MnZnCl2 (#12) (at the lattice parameters of MnHgCl2) was studied in r2SCAN meta-GGA, where its net magnetic moment μ equals 0.00 μ_B/atom.

coesite (silica) (#15) (ε_biax = +0.5% in the (010) plane) was studied in DFT (PBEsol) (remark: without LO-TO splitting), where its ω_max(Γ) equals 1190 1/cm. Measurements on unstrained SiO2 (rutile (stishovite), P42/mnm) find a highest zone-centre phonon of 967 cm⁻¹ (Raman scattering).